First-principles data

PBEsol run on TaNbMo2Al12 in Pmmm, -1.2% uniaxial strain along [100] finished: atomic volume = 15.2 Å³ per atom
r2SCAN run on ordered Ta0.2Nb0.8N in Cm, -2% uniaxial strain along [001] finished: atomic volume = 10.7 Å³ per atom
r2SCAN run on CdHgZnTe3 in Imm2 finished: atomic volume = 33.0 Å³ per atom
PET-MAD-S 1.6 (machine-learned potential) run on NaBrF2 in R-3m finished: atomic volume = 18.3 Å³ per atom
PBEsol run on InGa2Al2Sb5 in Imm2, +1% biaxial strain in the (100) plane finished: atomic volume = 30.5 Å³ per atom
PBEsol run on Ti2NbCN2 in Amm2, +0.5% biaxial strain in the (100) plane finished: atomic volume = 10.0 Å³ per atom
MACE-MPA-0 (machine-learned potential) run on CdHg2Se3 in P3m1 finished: atomic volume = 30.9 Å³ per atom
GFN1-xTB (tight binding) run on Ge7Sn in P3m1 finished: atomic volume = 25.2 Å³ per atom
PET-OMat-S (machine-learned potential) run on ordered Sn0.5Ge0.5N in I-42d, at 3 GPa finished: atomic volume = 14.4 Å³ per atom
PBE+D3(BJ) run on MgB2F8 in P-3m1 finished: atomic volume = 12.2 Å³ per atom
SevenNet-l3i5 (machine-learned potential) run on ordered Hf0.25Zr0.75S2 in Cmmm (remark: doubtful: it relaxed to a cell whose proportions differ from the given one's by over 8%) finished: atomic volume = 20.4 Å³ per atom
SevenNet-0 (machine-learned potential) run on SrHfTa2O8 in Cm, -1.5% biaxial strain in the (001) plane finished: atomic volume = 13.9 Å³ per atom
PBE run on M'-YTaO4 in P2/c, -1.6% biaxial strain in the (001) plane finished: atomic volume = 12.3 Å³ per atom; vs lab value: unstrained YTaO4 (P2/c): volume 12.21 Å³/atom (diffraction)
GFN1-xTB (tight binding) run on Ga2Al2As3Bi in Pm, -1.5% biaxial strain in the (001) plane finished: atomic volume = 25.9 Å³ per atom
rigid-ion Morse (force field) run on Sn2SiGeO8 in Pmmm finished: atomic volume = 10.4 Å³ per atom
PBEsol run on ordered Ta0.125Nb0.875C in Fmm2 finished: atomic volume = 11.3 Å³ per atom